La4In2O4Te3 (I4/mmm) by r²SCAN => formation energy -2.56 eV per atom
CdLi₂SiSe₄ (Pmn2₁) by r2SCAN+rVV10 => bulk modulus 39 GPa
AlSiCN (P3m1) by r²SCAN => bulk modulus 217 GPa
SnHgAg₂Se₂S₂ (C2), neutral point defect V(Ag), Ag-rich by r2SCAN+rVV10 => formation energy 0.59 eV
Bi₁₁Ni₇CoZrEr₁₀(001) (P1) by r²SCAN (remark: on the first side of (001), with the saddle 0.02 eV below the gas) => r2SCAN CH₄(g) dissociative chemisorption barrier 0.00 eV
WIn₂O₆ (P321) by r²SCAN => formation energy -2.05 eV per atom
Nb₈Ba₃O₁₁F₂ (I4/mmm) by r²SCAN => density ρ 6.70 g/cm³, E_compound − E_competing phases 82 meV per atom, cohesive energy of the solid 6.47 eV per atom, electronic DOS g(E_F) 0.23 per eV per atom
CuMg2AlTe4 (Pc), (210) surface by r2SCAN+rVV10 => surface energy 0.46 J m-2
Mo₁₂Ge₁₁Si₁₃H (Pm), no spin by r²SCAN => average volume per atom 14.5 Å³/atom
PtKP (Pnma) by PBEsol => formation energy -0.50 eV per atom
Hf2Sb (I4/mmm) by PBEsol => formation energy -0.47 eV per atom
BiHg₂Pt (Cmce) by r²SCAN => formation energy 0.02 eV per atom
Ti₂RbN₃ (P3̄m1) by r²SCAN => density ρ 5.02 g/cm³, cohesive energy of the solid 5.41 eV per atom
CdPd₄KB₂ (I4̄2m) by PBEsol => average volume per atom 19.3 Å³/atom
TcZrN₃ (Cmcm) by r²SCAN => average volume per atom 10.5 Å³/atom
CdSc₄HfAs₆O₂₄(010) (Cm) by r²SCAN => surface energy 0.65 J m-2
Ga₇As₃O₁₈ (P1̄) by r2SCAN+rVV10 => average volume per atom 9.9 Å³/atom
FeHfSi (Pnma), no spin by r²SCAN => average volume per atom 14.3 Å³/atom
NiScB₃ (P6̄m2) by r²SCAN => formation energy -0.53 eV per atom
α-PbO (P4/nmm) by r2SCAN+rVV10 => average volume per atom 19.8 Å³/atom [measured: volume 19.65 Å³/atom (30 K, diffraction)]
CuTc2O8 (P-1) by r2SCAN+U+rVV10 => formation energy -1.38 eV per atom
HfGe₂Se₂ (P4/nmm) by r2SCAN+rVV10 => average volume per atom 20.0 Å³/atom
Sr₃GeO (R3̄) by r2SCAN+rVV10 => formation energy -1.34 eV per atom
Al₂ZnRu₂ (I4mm) by r²SCAN => formation energy -0.49 eV per atom